{"formula": "Al5P3Sb2", "sg": "R3m", "xc": "PBEsol", "remark": "doubtful: two programs disagree under PBEsol", "κL,c(300 K) [W/(m·K)]": 12.35}
{"formula": "1T-ZrS2", "sg": "P-3m1", "xc": "r2SCAN+D3(BJ)", "remark": "doubtful", "κL,c(300 K) [W/(m·K)]": 3.707, "experiment": "thermal conductivity = 2.22 W/(m K)"}
{"formula": "anatase TiO2", "xc": "r2SCAN", "remark": "doubtful: two programs disagree under PBEsol", "κL,c(300 K) [W/(m·K)]": 7.020, "experiment": "TiO2 (I41/amd): thermal conductivity = 4.3 W/(m K) (film, 345 nm, along c, 295 K, time-domain thermoreflectance)"}
{"formula": "HgZn7Se8", "sg": "P3m1", "xc": "r2SCAN", "remark": "doubtful", "κL,c(300 K) [W/(m·K)]": 0.906}
{"formula": "Mg3Cd2ZnTe6", "sg": "P3m1, no. 156", "xc": "r2SCAN", "remark": "doubtful", "κL,c(300 K) [W/(m·K)]": 3.046}
{"formula": "ordered Mg0.5Hg0.25Zn0.25S", "sg": "R3m, no. 160", "xc": "r2SCAN", "remark": "doubtful: two programs disagree under PBEsol", "κL,c(300 K) [W/(m·K)]": 1.005}
{"formula": "ZnSiN2", "sg": "R-3m, no. 166", "case": "+2.4% uniaxial strain along [0001]", "xc": "PBEsol", "remark": "doubtful", "κL,c(300 K) [W/(m·K)]": 3.192}
{"formula": "MgTl2Se4", "sg": "P-42m", "xc": "r2SCAN", "remark": "doubtful: two programs disagree under PBEsol", "κL,c(300 K) [W/(m·K)]": 2.329}
{"formula": "ordered Mg0.5Hg0.25Zn0.25Se", "sg": "R3m, no. 160", "xc": "r2SCAN", "remark": "doubtful: two programs disagree under PBEsol", "κL,c(300 K) [W/(m·K)]": 0.762}
{"formula": "Hg6SeTe5", "sg": "P-4m2, no. 115", "xc": "PBEsol", "remark": "doubtful", "κL,c(300 K) [W/(m·K)]": 0.918}
{"formula": "MgI2", "sg": "P63mc, no. 186", "xc": "rev-vdW-DF2", "remark": "doubtful: two programs disagree under rev-vdW-DF2", "κL,c(300 K) [W/(m·K)]": 0.535}
{"formula": "rhombohedral MoS2", "xc": "rev-vdW-DF2", "remark": "doubtful: two programs disagree under rev-vdW-DF2", "κL,c(300 K) [W/(m·K)]": 3.325, "experiment": "MoS2 (phase not stated): thermal conductivity = 4.75 W/(m K) (along c, 298 K, bulk, approximate value)"}
{"formula": "ordered Ga0.2Al0.8N", "sg": "R3m, no. 160", "xc": "r2SCAN", "remark": "doubtful", "κL,c(300 K) [W/(m·K)]": 62.22}
{"formula": "ordered Hf0.5Ti1.5GeC3", "sg": "P3m1, no. 156", "xc": "r2SCAN", "remark": "doubtful", "κL,c(300 K) [W/(m·K)]": 9.908}
{"formula": "ordered Hg0.25Cd0.25Zn0.5Te", "sg": "P-4m2, no. 115", "xc": "PBEsol", "remark": "doubtful", "κL,c(300 K) [W/(m·K)]": 1.776}
{"formula": "MgHg2Se3", "sg": "P63mc", "xc": "r2SCAN", "remark": "doubtful", "κL,c(300 K) [W/(m·K)]": 0.492}
{"formula": "ordered Cd0.125Zn0.875S", "sg": "P3m1, no. 156", "xc": "PBEsol", "remark": "doubtful", "κL,c(300 K) [W/(m·K)]": 10.39}
{"formula": "In2Al3As4Bi", "sg": "R3m, no. 160", "xc": "PBEsol", "remark": "doubtful: two programs disagree under PBEsol", "κL,c(300 K) [W/(m·K)]": 3.956}
{"formula": "GaBAs2", "sg": "P-4m2, no. 115", "xc": "PBEsol", "remark": "doubtful: two programs disagree under PBEsol", "κL,c(300 K) [W/(m·K)]": 44.57}
{"formula": "InGa2AlP4", "sg": "R3m", "xc": "PBEsol", "remark": "doubtful", "κL,c(300 K) [W/(m·K)]": 18.90}